When hexagonal Ni2Al5 in P63/mmc is calculated with SevenNet-l3i5 (machine-learned potential), the elastic constant C44 is 41.62 GPa and the Poisson's ratio (Hill average) is 0.352.

We ran PBE on a (001)-cut slab of silicon dioxide (SiO2) (about 9 Å thick) and found that its ionization potential is 8.1 eV.

We ran HSE06+D3(BJ)-ATM on rhombohedral ordered Ga0.25In0.75As (11-20) in R3m (10.8 Å film) and found that its theoretical smallest direct gap is 1.220 eV. In the lab, bulk Ga0.25In0.75As (alloy, F-43m) shows a band gap of 0.57 eV (12 K, band-to-band photoluminescence peak).

When KNaSb2O6 in R3 is calculated with HSE06+D3(BJ)-ATM, the theoretical band gap is 4.4 eV.

We ran PBEsol on tetragonal Ce2BiO2 (101) in I4/mmm (3.8 Å film) and found that its spin polarisation near the Fermi level is 91.86 % and its largest spin moment on one atom is 0.561 μB.

We ran MS2 on orthorhombic SnGeSi4 (100) in Imm2 (4.0 Å film, hydrogen-capped) and found that its ionization potential is 5.1 eV.

When an oxygen-on-sulfur substitution in hexagonal TaPbS2 in P63/mmc (6.25% O) is calculated with WC, the density of states within about 0.4 eV of the Fermi level is 0.280 states/eV per atom.

We ran MACE-MPA-0+D3(BJ) (machine-learned potential) on monoclinic Al2InGa3As6 in Cm and found that its highest zone-centre vibration of the computed cell is 355.5 cm⁻¹ and its energy of mixing from InGaAs2 and AlGaAs2 in the R3m structure is 2.264 meV/atom.

When orthorhombic ordered Ge0.5Si0.5O2 in C2221 is calculated with r2SCAN, the mean electronic relative permittivity is 2.469 and the long-wavelength refractive index (mean over directions) is 1.571.

We ran r2SCAN on cubic Si4Ge3C in P-43m (remark: doubtful: it includes the strain energy of another functional's geometry) and found that its energy of mixing from SiGe and SiC in the F-43m structure is 283.6 meV/atom.

When tetragonal ordered In0.5Al0.375Ga0.125Sb in I-4m2 is calculated with PBEsol, the energy of mixing from InAlSb2 and InGaSb2 in the P-4m2 structure is 0.707 meV/atom.

We ran PBEsol on Al substituting for Pt in a sheet of PtS2 (14.3% Al) and found that its height between the outermost atoms is 2.522 Å, its mean distance from the doped site to its 6 nearest neighbours is 2.411 Å and its change in area per atom is -0.996 %.